Calculated properties

- ZnTe (F-43m): HSE calculated smallest direct gap 2.250 eV; vs experiment: band gap 2.2 eV (sphalerite)
- orthorhombic Mn2FeNi (Pmm2, orthorhombic), at 2 GPa: LAK calculated band gap 0.00 eV
- TiAgCo4 (F-43m): rev-vdW-DF2 (remark: doubtful) magnetic moment 0.76 μB per atom
- monoclinic KSnFI2 (P21/m, monoclinic), +3% biaxial strain in the (001) plane: HSE06+D3(BJ) calculated smallest direct gap 3.022 eV, energy relative to the unstrained cell 4.691 meV/atom, mean in-plane stress, positive in tension 0.780 GPa
- orthorhombic Cu2In (Cmcm, orthorhombic): PBEsol+D3 density of states within about 0.2 eV of the Fermi level 0.279 states/eV per atom
- monoclinic AgAuS2 (C2/m, monoclinic), +2% uniaxial strain along [100]: r2SCAN+D3(BJ) lattice constant a 7.671 Å, lattice constant b 3.516 Å, lattice constant c 6.525 Å, density 7.580 g/cm³, mean distance to the nearest neighbour 2.390 Å, shortest distance from Ag to its first shell of neighbours 2.439 Å
- HfSi2Ge3N8 (C2/m): GGA-PBEsol (remark: doubtful) static dielectric constant 23.4
- tetragonal BeNa2SiSe4 (I-4, tetragonal): r²SCAN calculated band gap 3.35 eV
- triclinic Rb2LuGaBr3Cl3 (P1, triclinic): PET-OMAD-S (machine-learned potential) formation energy -1.68 eV per atom
- trigonal In4Al2PSb5 (P3m1, trigonal), +3% biaxial strain in the (0001) plane: r2SCANh calculated band gap 0.17 eV
- tetragonal AlBP2 (P-4m2, tetragonal), at 4 GPa: r²SCAN volume 15.3 Å³ per atom
- cubic Mn3Pd (Pm-3m, cubic): optB86b-vdW magnetic moment 0.36 μB per atom
- tetragonal tantalum(III) nitride (I41md, tetragonal), +0.8% biaxial strain in the (001) plane: HSEsol calculated band gap 1.01 eV; vs experiment: unstrained TaN (ε, hexagonal, P-62m): band gap 0 eV (a metal, no gap)
- tetragonal ZnSnBi2 (I-42d, tetragonal), -1.5% uniaxial strain along [001]: GGA-PBEsol volume 34.0 Å³ per atom
- hexagonal Pt6Ge2S (P-62m, hexagonal): GGA-PBEsol density of states within about 0.2 eV of the Fermi level 0.301 states/eV per atom, shear modulus (Hill average) 30.25 GPa, Young's modulus (Hill average) 85.60 GPa, elastic constant C11 229.2 GPa, elastic constant C12 200.8 GPa, elastic constant C13 138.1 GPa
- tetragonal monostrontium ruthenate (I4/mcm, tetragonal): r2SCAN+SOC density of states within about 0.2 eV of the Fermi level 0.254 states/eV per atom, largest spin moment on one atom 1.422 μB, largest orbital moment on one atom, in size 0.031 μB; vs experiment: SrRuO3 (perovskite, Pnma): ordered moment 1.4 μB (for Ru, neutron diffraction)
- RbAgHfF6 (P312), on the lattice of KAgHfF6: EV93 mean electronic relative permittivity 2.110, long-wavelength refractive index (mean over directions) 1.453, birefringence (extraordinary less ordinary index) -0.058
- rhombohedral Ba3SeO6 (R-3, rhombohedral): TM (remark: doubtful) hole mass (harmonic mean over directions) 8.464 m_e
- trigonal La3LuO6 (P3m1, trigonal), +1.2% uniaxial strain along [0001]: HSE calculated smallest direct gap 5.481 eV
- hexagonal Hf2N2Se (P63/mmc, hexagonal), -0.75% biaxial strain in the (0001) plane: HSE calculated band gap 1.46 eV
- tetragonal PtNi5Sn2 (I4/mmm, tetragonal): r²SCAN lattice constant a 5.365 Å, lattice constant c 7.383 Å, density 11.34 g/cm³, mean distance to the nearest neighbour 2.647 Å
- WCu2 (P6/mmm): r²SCAN density of states within about 0.2 eV of the Fermi level 0.866 states/eV per atom, mean Fermi velocity 2.852 10⁵ m/s, Drude plasma energy (mean over directions) 4.583 eV, Drude plasma energy (in the basal plane) 3.673 eV, Drude plasma energy (along c) 6.003 eV, resistivity times mean free path, ρλ (mean over directions) 10.49 10⁻¹⁶ Ω m²
- orthorhombic YTaN2O (Ima2, orthorhombic): GGA-PBEsol transverse speed of sound in a polycrystal 3.535 km/s, elastic Debye temperature 510.2 K
- ScRh2NiB (P4/mmm), +1.5% biaxial strain in the (110) plane: GGA-PBEsol density of states within about 0.2 eV of the Fermi level 0.064 states/eV per atom, energy relative to the unstrained cell 6.161 meV/atom, mean in-plane stress, positive in tension 5.074 GPa
- AuIn2Ag2Sb (R-3m): HSE calculated band gap 0.00 eV
- cubic Cu7Ge (Fm-3m, cubic): optB88-vdW formation energy 0.02 eV per atom
- monoclinic SrCa5P3At3 (Cm, monoclinic), at 4.5 GPa: GGA-PBEsol (remark: without LO-TO splitting) highest zone-center phonon 299 cm⁻¹
- PbSnTeSe (P21/m), +1.2% shear strain between [100] and [010]: r²SCAN mean distance to the nearest neighbour 3.052 Å, shortest distance from Pb to its first shell of neighbours 3.127 Å, longest distance from Pb to its first shell of neighbours 3.235 Å
- tetragonal Zn2MgAl2 (I4/mmm, tetragonal): PET-MAD-S 1.6 (machine-learned potential) (remark: without LO-TO splitting) highest zone-center phonon 337 cm⁻¹
- rhombohedral Ca4N2HCl (R-3m, rhombohedral): HSE calculated band gap 3.23 eV
- Ti5MoCo4 (P4/mmm): EAM (force field) volume 14.7 Å³ per atom
- chalcopyrite lithium indium disulfide: PET-OMAD-S (machine-learned potential) (remark: without LO-TO splitting) highest zone-center phonon 376 cm⁻¹; vs experiment: LiInS2 (Pna21): highest zone-centre phonon 400.4 cm⁻¹ (single crystal, polarized infrared reflectivity fit)